r²SCAN predicts that PtPdS2 (P42/m) has a shear modulus of 45 GPa and a Young's modulus of 121 GPa.
Boltzmann equation in the hybrid HSE06, with Mg's mass set to 58.7 predicts that NiMgO2 (P4/mmm) (temperature: 300, grain: 20, mass of: Mg, mass: 58.7) (remark: without scattering by spins) has a lattice thermal conductivity along b at 300 K by the Boltzmann equation in HSE06, with one element's mass changed of 37.60 W/(m K), a lattice thermal conductivity along c at 300 K by the Boltzmann equation in HSE06, with one element's mass changed of 33.45 W/(m K) and a mean lattice thermal conductivity in grains of 20 nm at 300 K by the Boltzmann equation in HSE06, with one element's mass changed of 8.50 W/(m K).
r2SCANh gives AgAlSi2As4 (I-4) a volume of 22.1 Å³/atom.
When AuCu (P4/mmm) is measured, the formation enthalpy is -18 kJ/mol (at 320 K, by liquid tin solution calorimetry). r2SCAN+rVV10 gives L10 AuCu an energy of formation of -0.06 eV/atom.
r²SCAN gives YMgAu2 (Fm-3m) a bulk modulus of 93 GPa.
r²SCAN gives Bi2Al2Ga (I-4) a net moment of 0.00 μB/atom.
GGA-PBEsol predicts that the (312) facet of AgPd2Si3Sb2P6 (I-42m) has a surface energy of 0.92 J/m2.
r2SCAN+rVV10 gives Sn2PbPo2Te (I4/mmm) a net moment of 0.00 μB/atom.
HSE predicts that Au3BS3 (P-3m1) has a calculated least direct gap of 1.62 eV.
r2SCAN+rVV10 predicts that the (001) facet of V2ZnK2O7 (P42/mnm) has a surface energy of 0.50 J/m2.
phonons alone in r2SCAN, at 300 K predicts that Zn2BeNi3 (P4/mmm) (spin-orbit: if heavy) has a phonon-limited resistivity at 300 K in r2SCAN, with any correction for spin-orbit coupling of 4.25 μΩ cm and a mean free path of electrons at 300 K in r2SCAN, with any correction for spin-orbit coupling of 26.1 nm.
r²SCAN predicts that HfCuTlS3 (Cmcm) (temperature: 900, carriers: electrons, doping: 19) has a mobility of electrons at 900 K by AMSET along the second-best axis of 0.0 cm²/(V s), a share of polar phonons in the pure crystal's scattering of electrons at 900 K of 97 %, a rate at which polar phonons scatter electrons in the pure crystal at 900 K of 661.1 per ps, a mobility with 10¹⁹ electrons per cm³ at 900 K by AMSET of 3 cm²/(V s), a conductivity with 10¹⁹ electrons per cm³ at 900 K by AMSET of 5 S/cm and a peak power factor with electrons at 900 K by AMSET along the best axis of 37.4 μW/(cm K²).